formula  symmetry  case  theory  remark  result  measured
BaCaGa₄O₈  #44  -  PET-OMAD-S (machine-learned potential)  -  volume 14 A^3/atom  volume = 14.01 Å³/atom (293 K, diffraction)
MgCaO₂  #166  -  r2SCANh  -  calculated band gap 5.9 eV  -
ordered CdSe₀.₂₅Te₀.₇₅  #115  -  Stillinger-Weber (force field)  -  volume 32 A^3/atom  -
TaNbGe₂Si₂  #38  -  HSE06  -  calculated band gap 0.0 eV  -
Ga3Al2P4N  R3m  -  LC-ωPBE  -  volume 18 A^3/atom  -
Cs₂MgTiTe₄  #121  -  rMS-RPBEl  -  volume 43 A^3/atom  -
Mg₂Y₂LuIn  #164  +1.5% (0001) biaxial strain, out-of-plane dimension fixed  BLYP  -  density of states N(E) averaged over approximately E_F ± 0.2 eV 0.874 states/eV per atom; strain-induced change in total energy 4.329 meV/atom; mean in-plane stress σ_∥ (positive = tensile) 1.686 GPa  -
VAg  #51  -  PBEsol  -  ρ(300 K) 31 μΩ-cm  -
RbScZnBr₃Cl₃  #1  -  B1WC  -  calculated band gap 4.4 eV  -
AlTlSb₂  #122  -  HSE03  doubtful: the gap is so narrow that the bands may be inverted  m_h* (harmonic average over directions) 0.039 mₑ  -
NiAu₃  #123  biaxial ε_∥ = -1.5%, (001) plane  mBEEF  -  density of states N(E) averaged over approximately E_F ± 0.2 eV 0.624 states/eV per atom; mean Fermi velocity ⟨v_F⟩ 4.866 10⁵ m/s  -
AgAuZnCl₄  #82  -  PBEsol  -  electron effective mass 0.33 mₑ  -
Mg₄CuGa  #97  biaxial ε_∥ = +3%, (100) plane  HSE03  -  density of states N(E) averaged over approximately E_F ± 0.2 eV 0.308 states/eV per atom; strain-induced change in total energy 4.354 meV/atom; mean in-plane stress σ_∥ (positive = tensile) 1.390 GPa  -
NaKTe  #189  -  DD-RSH-CAM  -  calculated band gap 2.4 eV  -
LiYRhAs  #216  -  TM  -  m_h* (harmonic average over directions) 0.275 mₑ  -
CdIn₄P₄Se  #160  applied [1-100]–[11-20] shear of +1.2%  PBEsol  without LO-TO splitting  highest optical phonon frequency at Γ 323 cm-1  -
Cs₂NiF₅  #123  under uniaxial strain of -3.6% in the [001] direction, other dimensions fixed  PBEsol+U  -  maximum site-projected spin moment 2.195 Bohr magnetons  -
ordered In₀.₅Al₀.₅N  #166  P = 6 GPa  PET-OMat-S (machine-learned potential)  -  volume 10 A^3/atom  -
YN  #194  -  AM05  -  volume 17 A^3/atom  YN (Fm-3m): volume = 14.65 Å³/atom (diffraction)
ordered Ga₀.₂Al₀.₈N  #87  P = 16 GPa  r2SCAN+D4  -  volume 8 A^3/atom  -
Ge₅Si  #156  [0001] axis strained uniaxially by -0.8%  r2SCAN-L  -  strain-induced change in total energy 1.015 meV/atom; uniaxial stress (+ tensile, − compressive) -1.115 GPa  -
beta-cristobalite SiO₂  #122  -  B1WC  -  calculated band gap 7.6 eV  SiO2 (amorphous): band gap = 8.9 eV (approximate)
YZnP  #187  -  HSE06  -  elastic stiffness coefficient c33 128.8 GPa; elastic stiffness coefficient c44 73.87 GPa; polycrystalline Poisson's ratio ν (Hill average) 0.252; longitudinal sound speed in the polycrystalline material 5.436 km s⁻¹; S-wave velocity of the polycrystalline material 3.128 km s⁻¹; Debye temperature (elastic) 391.5 K  -
Be₂Hg₂STe₃  #25  biaxial ε_∥ = -2%, (001) plane  r2SCAN0  -  calculated lowest direct band-gap energy E_dir 1.821 eV  -
Al₅GaSn  #123  with the lattice vectors of Mg₅GaSn  HSE06  -  calculated band gap 0.0 eV  -
SbAsO₂F₂  #1  -  WC  -  calculated band gap 3.1 eV  -
Mg2PdIn  P4/mmm  -  r2SCAN  -  volume 19 A^3/atom  -
blue gold (AuIn₂)  -  under uniaxial strain of +1.6% in the [111] direction, other dimensions fixed  HSE06  without LO-TO splitting  highest optical phonon frequency at Γ 114 cm-1  -
Ti₂Cr  #63  biaxial ε_∥ = -1%, (001) plane  SevenNet-l3i5 (machine-learned potential)  -  volume 15 A^3/atom  -
V₂Pt₃Zn  #123  -  r2SCAN  -  lattice constant a 2.729 angstrom; lattice parameter c 11.34 angstrom; crystallographic density D_x 14.81 g/cc; average nearest-neighbor distance 2.682 angstrom; smallest first-neighbour distance of platinum 2.663 angstrom; longest Pt–neighbour distance in the first coordination sphere 2.729 angstrom  -
MgSiO₃ post-perovskite  -  -  rSCAN  -  volume 8 A^3/atom  MgSiO3 (Pbca): volume = 10.42 Å³/atom (diffraction)
MgZn2S2Se  P3m1  -  PET-MAD-S 1.6 (machine-learned potential)  -  lowest optical-branch frequency at the BZ center (negative for an imaginary mode) 58.29 cm-1  -